Compound; Symmetry; Case; Functional; Remark; Result; experiment
Cs3RbLi2P2; Pm, monoclinic; under uniaxial strain of +3% in the [100] direction; DFT-r2SCAN; -; volume 34.8 Å³/atom; -
CdGa2O4; Fd-3m; on the lattice of CdIn2O4; DFT-r2SCAN; -; "min. optical phonon freq. at Γ (imag. as negative) 72.17 1/cm; orientationally averaged electronic relative permittivity εr,∞ 4.942; n_avg (long-wavelength limit, mean over directions) 2.223; extraordinary minus ordinary refractive index 0.000"; -
Au8SnSi; P-42m, tetragonal; -; DFT-r2SCAN; -; "D(E) averaged from about 0.4 eV below to about 0.4 eV above EF 0.174 states/eV per atom; highest Γ-point phonon frequency of the simulation cell 315.7 1/cm"; -
Ga3Al2N5; I-4m2; at 6 GPa; r2SCANh; -; calculated band gap 3.89 eV; Al0.4Ga0.6N (alloy, wurtzite, P63mc): band gap 4.22 eV (film, 295 K, optical transmission)
Nb6VAl; Cmmm; -; r2SCAN+SOC; -; volume 17.2 Å³/atom; -
Y2ZrScP2; Immm; -0.8% biaxial strain in the (001) plane; DFT-PBEsol; without LO-TO splitting; highest-frequency Γ mode without LO–TO splitting 283 1/cm; -
CuPt-ordered InAlP2; R3m; -1% biaxial strain in the (0001) plane; DFT-HSE06; -; volume 22.6 Å³/atom; -
HfMoS3Te; P3m1, trigonal; -; rVV10; -; "D(E) averaged from about 0.2 eV below to about 0.2 eV above EF 0.234 states/eV per atom; G_VRH 23.26 GPa; VRH Young's modulus 58.26 GPa; elastic constant C11 118.3 GPa; elastic constant C12 19.72 GPa; elastic constant C13 14.95 GPa"; -
YAg2Si2; I4/mmm, tetragonal; -; DFT-PBEsol; -; bulk modulus 114 GPa; -
Rb3AuBr2; I4/mmm; on the lattice of Rb3AuI2; DD-r2SCANH; -; calculated minimum direct energy gap 5.017 eV; -
SnGeSi; P3m1, trigonal; -; DFT (LDA); -; formation energy 0.12 eV atom⁻¹; -
Be2Zn2STe3; Pmm2, orthorhombic; -; DFT-PBEsol; -; "polycrystalline shear wave velocity 2.517 km s⁻¹; Debye temperature (elastic) 294.9 K"; -
WMo2Se2Te4; P-6m2, hexagonal; -4.5% biaxial strain parallel to (0001), zero out-of-plane strain; DFT (LDA); -; "strain energy per atom 63.32 meV/atom; mean in-plane stress σ∥ (positive = tensile) -10.63 GPa"; -
hafnon (hafnium(IV) silicate); -; -2% (110) biaxial strain; DFT-HSE06; -; strain perpendicular to the (110) plane 2.354 %; -
NbRhNi; I4mm; -; AM05; -; calculated band gap 0.00 eV; -
CdSnO3; R3c; -; DFT-HSE06; -; formation energy -1.43 eV atom⁻¹; -
LiAuMoO4; I-4; -; DFT-PBEsol; -; "min. optical phonon freq. at Γ (imag. as negative) -74.70 1/cm; orientationally averaged electronic relative permittivity εr,∞ 4.746; n_avg (long-wavelength limit, mean over directions) 2.179; extraordinary minus ordinary refractive index 0.235"; -
TiZnAl; Immm, orthorhombic; -; DFT-PBEsol; -; electrical resistivity at 300 K 29.8 μΩ-cm; -
TiVCo2Sb2; P-4m2, tetragonal; -; MS0; -; magnetization M 0.17 μB per atom; -
GaAl2N3; I-4m2, tetragonal; -; DFT (LDA); -; average electron effective mass 0.38 m₀; -
TeAsCl; P63mc, hexagonal; -; HSE06+D3; -; calculated minimum direct energy gap 1.875 eV; -
Mg2ZnO3; P-6m2, hexagonal; -1% (0001) biaxial strain; DFT-HSE06; -; calculated band gap 3.72 eV; -
LaGa2AlSb4; C2/m; -; DFT-HSE06; -; D(E) averaged from about 0.2 eV below to about 0.2 eV above EF 0.337 states/eV per atom; -
LaCuPdIn; R3m, rhombohedral; -; DFT-r2SCAN; -; formation energy -0.56 eV atom⁻¹; -